| crystal | space group | case | method | remark | result | experiment |
|---|---|---|---|---|---|---|
| orthorhombic Ba4SrPbN2Bi2 | Cmmm | - | WC | doubtful: it includes the strain energy of another functional's geometry | formation energy -0.7 eV per atom | - |
| PuSb | Fm-3m | - | DFT (LDA) | - | volume per atom 28 Å³ per atom | volume = 30.39 Å³/atom (diffraction) |
| rhombohedral ordered Cd0.25Hg0.5Zn0.25Te | R3m | - | DFT-HSE06 | doubtful: it includes the strain energy of another functional's geometry | formation energy -0.2 eV per atom | - |
| orthorhombic TiRu3Al5 | Imm2 | - | SevenNet-l3i5 (machine-learned potential) | - | formation energy -0.5 eV per atom | - |
| Li3VO4 | I4/mmm | on the lattice of Li3NbO4 | evGW@r2SCAN | - | computed minimum vertical band gap 2.007 eV | unstrained Li3VO4 (Pmn21): optical gap = 3.87 eV (single crystal, UV-visible transmission edge) |
| hexagonal InGaO3 | P6_1 | - | DFT-HSE06 | - | computed energy gap 3.6 eV | InGaO3 (β-Ga2O3 type, C2/m): band gap = 3.3 eV (approximate) |
| cubic DyLi2Pb | Fm-3m | - | DFT-PBEsol | - | net magnetic moment μ 1.1 Bohr magnetons per atom | - |
| monoclinic C18H12 | C2/c | - | PET-MAD-S 1.6+D3(BJ) (machine-learned potential) | - | volume per atom 9 Å³ per atom | volume = 9.49 Å³/atom (125 K, diffraction) |